Compound & Symmetry & System & experimental value & Method & Result \\
\hline
Cd5Hg3Se4Te4 & Pm, #6 & Cl substituting for Te (site 1 of 4), 1 of 8 replaced & - & r²SCAN & unit cell dimension a 7.338 angstrom; b 4.520 angstrom; c lattice constant 15.56 angstrom; average distance from the dopant site to its 4 nearest neighbors 2.894 angstrom; ΔV_atom/V_atom 0.217 % \\
Hf3ZrO8 & P-42m, #111 & - & - & HSE06 & unit cell dimension a 5.062 angstrom; c lattice constant 5.189 angstrom \\
Ca2MgPt4Ge3 & C222, #21 & - & - & r²SCAN & unit cell dimension a 5.794 angstrom; b 6.138 angstrom; c lattice constant 10.64 angstrom \\
Cu3InO6 & Cmmm & Cd substituting for Cu (4-fold site), 1 in 9 & - & r²SCAN & unit cell dimension a 7.006 angstrom; b 9.772 angstrom; c lattice constant 3.129 angstrom; average distance from the dopant site to its 4 nearest neighbors 2.016 angstrom; ΔV_atom/V_atom 2.939 % \\
double perovskite Cs2NaBiCl6 & - & - & a = 10.843 Å (298 K, diffraction) & r²SCAN & unit cell dimension a 10.88 angstrom \\
CdZnSi2As4 & I-4, #82 & - & - & GGA-PBEsol & unit cell dimension a 5.733 angstrom; c lattice constant 10.99 angstrom; ρ 4.907 g/cm^3; nearest-neighbor distance averaged over all atoms 2.409 angstrom; Si–neighbour distance averaged over the 4 closest atoms 2.372 angstrom \\
In3AlP2Sb2 & Cmm2, #35 & As substituting for Sb, 1 of 8 replaced & - & r²SCAN & unit cell dimension a 8.574 angstrom; b 8.644 angstrom; c lattice constant 6.106 angstrom; average distance from the dopant site to its 4 nearest neighbors 2.601 angstrom; ΔV_atom/V_atom -1.424 % \\
Ti5Ge2Si & Fmmm, #69 & - & - & r²SCAN & unit cell dimension a 9.350 angstrom; b 9.350 angstrom; c lattice constant 11.58 angstrom \\